Calculated properties

r2SCAN gives β-AgAlO2 (remark: without LO-TO splitting) a top zone-centre optical mode of 871 1/cm. In the lab, AgAlO2 (3-layer polytype, R-3m) shows a highest zone-centre phonon of 711 cm⁻¹ (powder, Raman). MEAM (force field) gives YPd [#63] (-1.2% [010] uniaxial strain) a mean atomic volume of 21.6 A^3/atom. PET-OMat-S (machine-learned potential) predicts that NbV3C4 [#25] has a mean atomic volume of 12.2 A^3/atom. r2SCAN gives wurtzite ZnO [P63mc] (+2.4% biaxial strain in the (10-10) plane) a lowest zone-center optical phonon frequency (negative if imaginary) of 91.11 1/cm. r²SCAN+SOC predicts that Ba2Cd2Au4ZnCu [#21] (remark: doubtful) has a density of states N(E) averaged over approximately E_F ± 0.2 eV of 0.387 states/eV per atom. PBEsol+DMFT gives VPd2Ag [#123] a largest long-lived d-shell local moment in the paramagnetic state of 0.941 μ_B, a largest instantaneous d-shell moment m_inst of 2.165 μ_B and a quasiparticle mass enhancement of 1.645. HSE06 predicts that Ba2TiSnO6 [#225] has a mean atomic volume of 13.3 A^3/atom. HSE06 gives BaSrCa2As2O [#107] (lattice parameters set to BaSrCa2Sb2O values) a lowest zone-center optical phonon frequency (negative if imaginary) of 67.07 1/cm. PBEsol predicts that Na2CdGeS4 [I-42m] has a ΔE_f of -0.79 eV atom⁻¹. r2SCAN predicts that HgBeZn2S4 [#160] has a lowest zone-center optical phonon frequency (negative if imaginary) of 28.27 1/cm. r2SCAN gives MgPbSeS [#109] (lattice parameters set to MgCdSeS values) a lowest zone-center optical phonon frequency (negative if imaginary) of 44.35 1/cm. BEEF-vdW predicts that ScTeBr [C2/m] has a ΔE_f of -1.45 eV atom⁻¹. r²SCANh gives MgTiO3 [#12] (lattice parameters set to MgSiO3 values) a calculated minimum direct band gap of 5.240 eV. When unstrained MgTiO3 (R-3) is measured, the band gap is 3.7 eV (298 K). TPSSh predicts that AsTeS [#12] has a calculated minimum direct band gap of 1.192 eV. GW (G₀W₀@r²SCAN) predicts that RbBr2 [#139] has a calculated minimum direct band gap of 4.807 eV. PET-MAD-S 1.6 (machine-learned potential) predicts that Cs5HBr4 [I4/m] has a bulk elastic modulus of 11 GPa. WC gives Ga4Bi3Sb [#215] a calculated band gap of 0.00 eV. r2SCAN gives BaMg2P2 [#139] a lowest zone-center optical phonon frequency (negative if imaginary) of 56.08 1/cm, an orientation-averaged phonon thermal conductivity at 300 K of 4.057 W/m·K, a lattice thermal conductivity κ_⊥ (normal to c) at 300 K of 5.170 W/m·K, a κ_ph ∥ c at 300 K of 1.830 W/m·K and an orientation-averaged phonon thermal conductivity at 300 K for isotopically pure material of 4.164 W/m·K. PET-OMat-S (machine-learned potential) gives Y3ZrCo6Al2 [R3m] a ΔE_f of -0.33 eV atom⁻¹. PBEsol predicts that ordered Nb0.75Ta0.25Mo [#123] has a mean atomic volume of 16.3 A^3/atom. PBEsol gives NiAs-type AlP [P63/mmc] (at 4 GPa) a density of states N(E) averaged over approximately E_F ± 0.2 eV of 0.174 states/eV per atom and a mean Fermi speed of 5.782 10⁵ m/s. HSE06 gives ordered BeSn0.5Ge0.5P2 [#82] a unit-cell parameter a of 5.284 Å, a c lattice constant of 10.62 Å, a theoretical density of 3.732 g cm⁻³, an avg. NN distance r_NN of 2.234 Å, a shortest center-to-vertex distance in the Be coordination polyhedron of 2.170 Å and a maximum distance from Be to its first-shell neighbors of 2.198 Å. LDA predicts that Y2Pt2Zn [#71] (remark: doubtful: it includes the strain energy of another functional's geometry) has a ΔE_f of -1.02 eV atom⁻¹. r2SCAN gives Mg3BeAs2O [#123] a mean atomic volume of 18.6 A^3/atom. HSE06 gives InTaO4 [#216] a calculated minimum direct band gap of 5.800 eV. HSE06 predicts that NiSn2 [#225] (remark: doubtful: the k-mesh, or the interpolation on it, may be too coarse) has a density of states N(E) averaged over approximately E_F ± 0.4 eV of 0.377 states/eV per atom. RPA@r²SCAN gives CaMgH2N2 [#58] (remark: doubtful: the cell and its end members may not have kept one structure) an enthalpy of mixing ΔH_mix from the Ama2 end members MgHN and CaHN of 91.36 meV/atom. r2SCAN predicts that YAgS2 [#25] has a theoretical density of 5.134 g cm⁻³, an avg. NN distance r_NN of 2.643 Å, a unit-cell parameter a of 4.020 Å, a unit-cell parameter b of 5.297 Å, a c lattice constant of 3.963 Å and an average first-shell bond length around the S site of 2.730 Å. MACE-MPA-0 (machine-learned potential) predicts that ZrNbGe2Sb2 [#99] ((001) biaxial strain, ε = -3%) has a strain energy of 34.41 meV/atom and a direction-averaged in-plane stress σ_ip (positive for tension) of -9.508 GPa. PET-OMat-S (machine-learned potential) gives YTlSe2 [#194] a bulk elastic modulus of 38 GPa. AM05 predicts that rock-salt TaC [Fm-3m] (-0.5% biaxial strain in the (110) plane) has a density of states N(E) averaged over approximately E_F ± 0.2 eV of 0.302 states/eV per atom, a mean Fermi speed of 9.752 10⁵ m/s, a strain energy of 1.145 meV/atom and a direction-averaged in-plane stress σ_ip (positive for tension) of -3.514 GPa. HSE06 predicts that Mg3Zn3S2Se4 [Cm] has a calculated band gap of 3.01 eV.